Benchmark for Na2Al2O(BO3)2 (P-31c)

Volume. Calculations give 11.97 Å³/atom with hybrid DFT (HSE06), 11.8 Å³/atom with DFT (r2SCAN) and 11.64 Å³/atom with r²SCAN+rVV10. Measurements give 11.78 Å³/atom (diffraction).

Density. Calculations give 2.56 g/cm³ with r²SCAN+rVV10, 2.49 g/cm³ with hybrid DFT (HSE06) and 2.53 g/cm³ with DFT (r2SCAN). Measurements give 2.532 g/cm³ (trigonal, powder, calculated from X-ray cell, X-ray Rietveld refinement).